DFT results

- Si: the Si(001) surface with 4 N and 2 H added, structure 2dc0de: PBEsol energy difference ΔE with respect to the starting configuration -6.40 eV
- C15 Cu₂Mg: PBE E_f -0.1 eV per atom [lab value: formation enthalpy = -33.55 kJ/mol (calorimetry)]
- Cs2NaBiCl6 in Fm-3m: vdW-DF3-opt2 mean atomic volume 31 Å^3/atom [lab value: volume = 31.87 Å³/atom (298 K, diffraction)]
- LaMgNi4 in F-43m: PBE mass density 7.25 g/cc, energy relative to competing phases -23 meV atom⁻¹, cohesive energy per atom 4.43 eV per atom, DOS(EF) 1.05 per eV per atom
- CuSnTi (112̄0) in P6₃mc: RPBE DFT-RPBE NH₃ dissociation barrier starting from the gas-phase molecule 0.10 eV, DFT-RPBE NH₃ dissociation barrier relative to the adsorbed molecule 0.78 eV, DFT-RPBE transition state energy for dissociative chemisorption of NH₃ 0.10 eV, adsorption energy of intact NH₃ (RPBE) -0.68 eV, E_ads(dissociated NH₃, adjacent fragments, RPBE) -1.65 eV
- InO₂Y in R3̄m: r2SCAN mean atomic volume 18 Å^3/atom
- LaPdSn in Pnma, (101) surface: RPBE adsorption energy of intact N₂ (RPBE) -0.19 eV
- AcTcGe in P4/nmm: r²SCAN+rVV10 E_f -0.5 eV per atom
- Tb2Ni2Ir2As3 in I-4m2: r2SCAN E_f -0.9 eV per atom
- diamond (C) synthesized at 975 °C with boron doping at a level of 10^19 cm⁻³: r²SCAN log10 hole carrier concentration (cm-3) 17.80, log10 concentration at the solubility limit (at./cm³) 18.96, thermodynamic supersaturation 0.0157 eV
- Ga PKA in GaAs (ε = −2.5%): PBEsol with the dimer method activation barrier for pair recombination 0.383 eV
- Zr3Hg2H4 in I4/mmm: r²SCAN+rVV10 E_f -0.5 eV per atom
- BeScSi (103) in I4₁md: r2SCAN γ_surf 1.8 J m-2
- N₂SrU in R3̄m: r2SCAN mean atomic volume 17 Å^3/atom
- AlBaGeSr in P3m1: r²SCAN+rVV10 net magnetic moment μ 0.0 μB/atom
- Ga₁₁Re₁₀Si₉ (001) in P4: RPBE DFT (RPBE) adsorption energy for C* 2.55 eV, DFT (RPBE) adsorption energy for O* 0.41 eV, ΔE_C* − ΔE_O* (RPBE) 2.14 eV